CrSbO4 in I41md | r2SCAN+U, averaged at 300 K | direction-averaged hole mass 3.04 mₑ
RbNaPbO₃ in C2/c | r2SCAN+rVV10 | formation energy from the elements -1.4 eV/atom
hexagonal Y₂O₂S | HSE06 | calculated smallest valence-to-conduction band separation at the same k-point 4.44 eV
LaPd₃ in I4/mmm | r2SCAN+rVV10 | V/N 19 Å3/atom; vs observed: LaPd3 (Pm-3m): volume = 18.85 Å³/atom (diffraction)